Simulation summary

NbIO₆ in R-3
functional: DFT-r2SCAN
volume per atom: 12.4 A^3/atom

BeCO₃ in Cc
functional: r²SCAN+rVV10
volume per atom: 8.8 A^3/atom

CaCuSi (calcium copper silicide) in P6₃/mmc
functional: r²SCAN+rVV10
volume per atom: 19.9 A^3/atom

intermetallic TiMoSn in Cmcm
functional: DFT-r2SCAN
volume per atom: 17.6 A^3/atom

Y₂Ru₂Te (yttrium ruthenium telluride) in R-3m
functional: DFT-r2SCAN
volume per atom: 24.4 A^3/atom

NaSrAs (sodium strontium arsenide) in P-62m
functional: r²SCAN+rVV10
volume per atom: 26.7 A^3/atom
lab value: volume = 27.04 Å³/atom (diffraction)

ZnSc2Te5 in P3m1
functional: DFT-PBEsol
volume per atom: 28.7 A^3/atom

RuOsSi₂ (ruthenium osmium silicide) in Fm-3m
functional: DFT-PBEsol
volume per atom: 12.5 A^3/atom